Simulation summary

We ran r²SCAN on ordered In0.5Al0.5BP2 (Pmm2) (remark: doubtful) and found that its electron band mass is 0.49 mₑ.
When L10 NiFe (P4/mmm) (+1.2% shear strain between [001] and [100]) is calculated with GGA-PBEsol, the net magnetic moment μ is 1.61 μB/atom. As measured, unstrained Fe0.5Ni0.5 (alloy, Fm-3m) has a saturation moment per atom of 1.56 μB (single crystal, 300 K, disordered, volume magnetization).
When VPt3 (Pm-3m) (uniaxial [111] strain of -2%) is calculated with PET-OMat-S (machine-learned potential), the elastic strain energy is 6.145 meV/atom and the uniaxial normal stress (compression negative) is -6.730 GPa.
When CaSn2Te3 (P-3m1) is calculated with PET-OMat-S (machine-learned potential), the C44 is 35.20 GPa, the isotropic Poisson ratio (VRH) is 0.256, the isotropic aggregate VP is 3.541 km/s, the S-wave velocity of the polycrystalline material is 2.028 km/s and the Debye temperature from elastic constants is 208.7 K.
When RuTe2 (Pa-3) is calculated with LDA, the average volume per atom is 21.3 A^3/atom. In experiments on RuTe2 (Pa-3), the volume is 21.75 Å³/atom (diffraction).
When TiRuIr6 (P4/mmm) is calculated with MACE-MPA-0 (machine-learned potential), the C44 is 221.2 GPa, the isotropic Poisson ratio (VRH) is 0.270, the isotropic aggregate VP is 5.742 km/s, the S-wave velocity of the polycrystalline material is 3.225 km/s and the Debye temperature from elastic constants is 438.9 K.
We ran r²SCAN on V2CGa (R-3m) and found that its density of states N(E) averaged over approximately EF ± 0.2 eV is 0.606 states/eV per atom, its Fermi-surface average of vF is 3.266 10⁵ m/s, its intraband plasma frequency ωp (isotropic average) is 4.104 eV, its unscreened plasma energy in the basal plane is 4.062 eV, its ħω_p,c is 4.187 eV and its orientationally averaged ρλ figure of merit is 11.66 10⁻¹⁶ Ω m².
When LiSrZnF6 (P312) ((0001)-plane biaxial strain: +0.75%) is calculated with MACE-MPA-0 (machine-learned potential), the elastic strain energy is 0.378 meV/atom and the mean biaxial stress (tension positive) is 0.568 GPa.
We ran PBEsol+SOC on WCo (Pmma) and found that its density of states N(E) averaged over approximately EF ± 0.4 eV is 0.925 states/eV per atom.
We ran GGA-PBEsol on Pb2CuO2F2 (I4/mmm) and found that its density of states N(E) averaged over approximately EF ± 0.2 eV is 0.126 states/eV per atom.
We ran HSE on NbV2SiC4 (P3m1) (remark: without LO-TO splitting) and found that its top zone-centre optical mode is 766 cm⁻¹.
When Ba4ZnCuO6 (C2/m) is calculated with GGA-PBEsol, the Voigt–Reuss–Hill shear modulus is 36.83 GPa, the E_VRH is 96.71 GPa, the max. atomic spin moment ms is 0.490 μ_B, the isotropic Poisson ratio (VRH) is 0.313, the isotropic aggregate VP is 4.618 km/s and the S-wave velocity of the polycrystalline material is 2.409 km/s.
When Fe2SnPb (Imm2) is calculated with HSE, the calculated band gap Eg is 0.00 eV.
When MgTi4InN2 (P-6m2) is calculated with PET-MAD-S 1.6 (machine-learned potential), the bulk elastic modulus is 115 GPa.
We ran HSE on LaLuNb2O8 (I-4) and found that its average volume per atom is 13.0 A^3/atom.
We ran SevenNet-l3i5 (machine-learned potential) on HfWTi2Si4 (Pmm2) and found that its lowest optical-branch frequency at the BZ center (negative for an imaginary mode) is 81.88 cm⁻¹.